Simulation summary

DFT-PBEsol run on tetragonal Al4PAs3 in P-4m2, +2% biaxial strain in the (001) plane finished: volume per atom = 22.7 Å³ per atom
DFT-PBEsol run on tetragonal Zr-Ru-Ir compound ZrRuIr6 in P4/mmm finished: volume per atom = 14.6 Å³ per atom
DFT-PBEsol run on trigonal In-Ag-Sn compound In2AgSn2 in P-3m1 finished: volume per atom = 25.7 Å³ per atom
PET-OMAD-S (machine-learned potential) run on trigonal zinc niobium fluoride (ZnNbF6) in P312, +2.4% biaxial strain in the (0001) plane finished: volume per atom = 13.4 Å³ per atom
PET-OMat-S (machine-learned potential) run on NbNi3 in Pmmn, -1.6% biaxial strain in the (010) plane finished: volume per atom = 12.1 Å³ per atom; vs experiment: unstrained NbNi3 (Pmmn): volume 12.32 Å³/atom (diffraction)
DFT-HSE06 run on tetragonal Pd-Au compound Pd3Au in I4/mmm, -1.5% biaxial strain in the (100) plane finished: volume per atom = 15.6 Å³ per atom
vdW-DF-cx run on C11b Ti2Pd finished: volume per atom = 15.7 Å³ per atom; vs experiment: volume 16.00 Å³/atom (diffraction)
rigid-ion Morse (force field) run on orthorhombic SiO2 in Ibam, -1.2% biaxial strain in the (010) plane finished: volume per atom = 11.9 Å³ per atom; vs experiment: unstrained SiO2 (P3221): volume 12.56 Å³/atom (diffraction)
PBEsol+U run on tetragonal BeAu2SiSe4 in I-42m finished: volume per atom = 21.8 Å³ per atom
DFT-PBEsol run on chalcopyrite CuInTe2, -1% uniaxial strain along [100] finished: volume per atom = 29.5 Å³ per atom; vs experiment: unstrained CuInTe2 (I-42d): volume 29.33 Å³/atom (diffraction)
optB88-vdW run on SrV2O6 in C2/m, at 4 GPa finished: volume per atom = 12.6 Å³ per atom; vs experiment: SrV2O6 (Pnma) at ambient pressure: volume 12.49 Å³/atom (diffraction)
DFT-r2SCAN run on orthorhombic Sn3Si6C in Imm2, at 2 GPa finished: volume per atom = 21.3 Å³ per atom
DFT-PBEsol run on LaNi2Ga2 in I4/mmm finished: volume per atom = 17.1 Å³ per atom
rev-vdW-DF2 run on trigonal titanium molybdenum ruthenium nitride (TiMo2RuN4) in P-3m1 finished: volume per atom = 9.9 Å³ per atom
DFT-HSE06 run on monoclinic Zn-In-Al compound ZnInAl3 in Cm finished: volume per atom = 19.6 Å³ per atom
DFT-HSE06 run on rhombohedral Cd2STe in R-3m finished: volume per atom = 24.0 Å³ per atom
PET-OMAD-S (machine-learned potential) run on monoclinic InAl3GaPAs4 in Cm finished: volume per atom = 23.3 Å³ per atom
rigid-ion Morse (force field) run on high-temperature BaGeO3 finished: volume per atom = 17.6 Å³ per atom
vdW-DF-cx run on tetragonal Ti-Pd-In compound TiPd2In in P4/mmm finished: volume per atom = 16.6 Å³ per atom
LAK run on orthorhombic HfSi3CGe3 in Pmm2 finished: volume per atom = 20.2 Å³ per atom
r2SCAN+rVV10 run on tetragonal Ti-Ag compound TiAg2 in P4/nmm finished: volume per atom = 17.0 Å³ per atom
HSE03 run on monoclinic AsSAt in P21/m finished: volume per atom = 33.6 Å³ per atom
PET-MAD-S 1.6 (machine-learned potential) run on hexagonal Ti2MoC2Si in P-6m2 finished: volume per atom = 11.9 Å³ per atom
SevenNet-0+D3(BJ) (machine-learned potential) run on tetragonal CsKH2I4 in I422 finished: volume per atom = 38.8 Å³ per atom